DFT results

Q: What does PBE give for double perovskite Ba2EuO6Sb?
A: The calculated E_gap is 0.00 eV.

Q: What does HSE06 give for FeB-type HfSi?
A: The enthalpy of formation is -0.87 eV per atom.
Measurements on it find a formation enthalpy of -142 kJ/mol (298 K).

Task: estimate the revPBE+D3 result for Ba2ZnSi2O7 (C2/c).
Answer: cell volume per atom 15.0 A^3/atom
Experiment gives Ba2ZnSi2O7 (C2/c) a volume of 14.81 Å³/atom (293 K, diffraction).

Task: estimate the vdW-DF-cx result for cubic GeO3Sr.
Answer: K0 178 GPa
In experiments on it, the bulk modulus is 194 GPa (powder X-ray diffraction in a diamond anvil cell).

Q: What does PBE0 give for CdCl2-type I2Ni?
A: The unit-cell edge length a is 3.970 Å and the c-axis lattice parameter is 22.304 Å.
As measured, it has a = 3.927 Å (CdCl2 type).

Task: estimate the RPBE result for USi3 (Pm-3m).
Answer: unit-cell edge length a 4.044 Å
Measurements on it find a = 4.035 Å (X-ray diffraction).

Q: What does PBE+D3 give for B20 GeRu?
A: The unit-cell edge length a is 4.838 Å.
In experiments on GeRu (P213), a = 4.85 Å (cubic).

Q: What does HSE06 give for schafarzikite (FeO4Sb2)?
A: The enthalpy of formation is -1.38 eV per atom.

Q: What does BLYP give for NiSO4·H2O (C2/c)?
A: The unit-cell edge length a is 6.873 Å, the unit-cell edge length b is 7.887 Å, the c-axis lattice parameter is 7.606 Å and the unit cell parameter beta is 115.82 °.
Measurements on it find a = 6.829, b = 7.605, c = 7.463 Å (monoclinic kieserite type (alpha), single crystal, 293 K, C2/c setting, single-crystal XRD, on the paper's own axes).

Task: estimate the r²SCAN+rVV10 result for Cu2O2Pb (C2/c, No. 15).
Answer: calculated direct gap Eg^dir 0.93 eV
Experimentally, Cu2O2Pb (C2/c) has a band gap of 1.7 eV (powder, optical measurement).

Task: estimate the rev-vdW-DF2 result for tetragonal BaO4W.
Answer: K0 62 GPa
Measurements on it find a bulk modulus of 57 GPa.

Task: estimate the rev-vdW-DF2 result for sperrylite (As2Pt).
Answer: cell volume per atom 18.3 A^3/atom
Experiment gives As2Pt (Pa-3) a volume of 17.70 Å³/atom (diffraction).

Q: What does revPBE+D3 give for tetragonal F4LiLu?
A: The calculated E_gap is 7.67 eV.
Measurements on it find a band gap of 11.0 eV (scheelite).

Task: estimate the HSE06+D3 result for rhombohedral LaAlO3 (R-3c).
Answer: unit-cell edge length a 5.308 Å and c-axis lattice parameter 12.954 Å
In the lab, it shows a = 3.79 Å (rhombohedrally distorted perovskite, pseudo-cubic cell).

Task: estimate the PBE0 result for IrS2 (Pnma).
Answer: cell volume per atom 16.5 A^3/atom
When it is measured, the volume is 16.54 Å³/atom (diffraction).

Q: What does HISS give for Ba3Er2P4S16 (Pbcn, No. 60) (r2SCAN-optimized structure) (remark: 4f levels left out)?
A: The calculated direct gap Eg^dir is 3.89 eV.

Task: estimate the revPBE+D3 result for tetragonal spinel LiNbO4Zn.
Answer: calculated E_gap 2.98 eV

Task: estimate the r²SCAN0 result for EuAuSb (P63/mmc).
Answer: enthalpy of formation -1.08 eV per atom

Q: What does HSEsol give for K2Mo2O7 (P-1)?
A: The unit-cell edge length a is 6.939 Å, the unit-cell edge length b is 7.190 Å, the c-axis lattice parameter is 7.521 Å, the unit-cell parameter α is 82.10 °, the unit cell parameter beta is 67.94 ° and the unit cell angle ∠(a, b) is 85.39 °.

Task: estimate the HSE06 result for CdI2-type Br2Co.
Answer: εs 5.4

Q: What does SCAN give for Cr2O3 (R-3c, No. 167) (remark: without LO-TO splitting)?
A: The highest Γ-point phonon frequency is 690 cm⁻¹.

Task: estimate the G0W0 and the Bethe-Salpeter equation, for the lowest exciton, which may be dark or indirect result for CsSbSe2 (P2_1/c, No. 14) (geometry optimized at the r²SCAN+rVV10 level) (remark: estimated for the indirect exciton, with the direct one at 2.25 eV).
Answer: calculated Eg,opt 2.01 eV

Task: estimate the vdW-DF-cx result for enargite-type Cu3PS4.
Answer: cell volume per atom 17.0 A^3/atom
In the lab, Cu3PS4 (Pmn21) shows a volume of 17.52 Å³/atom (diffraction).

Task: estimate the PBE0 result for Cs2KMnF6 (Fm-3m) (remark: in the listed cell's axes, as a mean over any domains of the calculated I4/mmm structure).
Answer: C11 62.9 GPa, C12 19.2 GPa, C13 19.2 GPa, C33 62.9 GPa, C44 14.2 GPa and C66 14.2 GPa